Simulation summary

In experiments on CH7N7O4 (Pc) at ambient pressure, the volume is 9.59 Å³/atom (293 K, diffraction). With r²SCAN+D3(BJ)-ATM, we obtain for monoclinic CH7N7O4 (space group Pc) (at a pressure of 1.5 GPa) a volume of 8 Å³/atom.
With HSE06 hybrid DFT, we obtain for Al4PAsSb2 (space group Cm) (+3% uniaxial strain along [001]) a volume of 26 Å³/atom.
With DFT (PBEsol), we obtain for tetragonal Pb3AsClBr2 (space group P4/mmm) a volume of 32 Å³/atom.
Calculations on triclinic AgAuGa2Se8 (space group P-1) with r2SCAN meta-GGA yield a volume of 23 Å³/atom.
With GFN1-xTB (tight binding), we obtain for orthorhombic ordered Ga0.5Al0.5P0.5As0.5 (space group Pmm2) (at a pressure of 6 GPa) a volume of 21 Å³/atom.
Calculations on tetragonal Sr2RhCdN (space group P4/mmm) with vdW-DF-cx yield a volume of 22 Å³/atom.
With DFT-LDA, we obtain for antiperovskite Ti3AlC a volume of 14 Å³/atom.
Calculations on rhombohedral Bi2SbGaTe6 (space group R3m) with r²SCAN+D3(BJ)-ATM yield a volume of 33 Å³/atom.
Calculations on tetragonal Zr3W2 (space group I4/mmm) (uniaxial strain ∥ [001]: -1.6%) with HSE03 yield a volume of 20 Å³/atom.
With rev-vdW-DF2, we obtain for monoclinic Ta2WSnS8 (space group Cm) a volume of 20 Å³/atom.
With DFT (PBEsol), we obtain for rhombohedral In2PbZrO6 (space group R3) a volume of 14 Å³/atom.
With rev-vdW-DF2, we obtain for trigonal Hf3VS2Se6 (space group P3m1) a volume of 23 Å³/atom.
In experiments on C12H10Cl2HgN2O4 (P-1), the volume is 11.63 Å³/atom (298 K, diffraction). Calculations on C12H10Cl2HgN2O4 (space group P-1) with PET-OMat-S+D3(BJ) (machine-learned potential) yield a volume of 11 Å³/atom.
Calculations on rhombohedral Sr8InN4 (space group R-3m) with PET-OMAD-S (machine-learned potential) yield a volume of 31 Å³/atom.
Calculations on orthorhombic tungsten(IV) telluride (WTe2) (space group Cmce) with rev-vdW-DF2 yield a volume of 26 Å³/atom.
With PET-OMat-S+D3(BJ) (machine-learned potential), we obtain for rhombohedral InGa3Al3Sb7 (space group R3m) a volume of 30 Å³/atom.
With HSE06 hybrid DFT, we obtain for hexagonal SnNi5 (space group P-62m) (remark: doubtful: the cell isn't fully relaxed) a volume of 13 Å³/atom.
Calculations on rhombohedral K4ZnAsP (space group R3m) with PET-OMat-S (machine-learned potential) yield a volume of 36 Å³/atom.
With HSE06 hybrid DFT, we obtain for LaNiAs2 (space group P4/nmm) (-1% biaxial strain in the (001) plane) a volume of 20 Å³/atom.
Calculations on In4Sb (space group P-3m1) with DFT (PBEsol) yield a volume of 26 Å³/atom.
Calculations on tetragonal Cr2Pt3Cu (space group P4/mmm) with PET-OMat-S (machine-learned potential) yield a volume of 14 Å³/atom.
Calculations on tetragonal La2CoLiC (space group P4/mmm) with optB88-vdW yield a volume of 21 Å³/atom.
Calculations on monoclinic C2H12Al2N2 (space group P2_1/c) with r²SCAN+D4+SOC yield a volume of 10 Å³/atom.
As measured, NaUO3 (Pnma) has a volume of 14.11 Å³/atom (diffraction). With r²SCANh, we obtain for cubic sodium uranate(V) (NaUO3) (space group Pm-3m) a volume of 15 Å³/atom.
As measured, C10H6Cl2N2S2 (P-1) has a volume of 12.72 Å³/atom (153 K, diffraction). With HSE06+D3, we obtain for triclinic C10H6Cl2N2S2 (space group P-1) a volume of 13 Å³/atom.
In the lab, CrCoGe (P63/mmc) shows a volume of 12.43 Å³/atom (300 K, diffraction). With mBEEF, we obtain for CrCoGe (space group P63/mmc) (remark: doubtful) a volume of 12 Å³/atom.
Calculations on monoclinic La2Y2PtCu3 (space group Cm) with DFT (PBEsol) yield a volume of 22 Å³/atom.
Experiment gives unstrained MoAs2 (C2) a volume of 16.77 Å³/atom (diffraction). Calculations on monoclinic molybdenum diarsenide (MoAs2) (space group C2/m) (-2% equibiaxial strain in (010)) with PET-MAD-S 1.6 (machine-learned potential) yield a volume of 17 Å³/atom.
Calculations on tetragonal LaYBi2 (space group P4/mmm) with HSEsol yield a volume of 33 Å³/atom.
Calculations on trigonal SnW2S8 (space group P-3m1) with r²SCAN+D3(BJ) yield a volume of 26 Å³/atom.
Calculations on hexagonal Fe3TlGe2 (space group P6/mmm) with PET-OMat-S (machine-learned potential) (remark: not the ground state) yield a volume of 16 Å³/atom.
Calculations on Rb2MgIBr3 (space group Immm) (at 1.5 GPa) with HSE06 hybrid DFT yield a volume of 35 Å³/atom.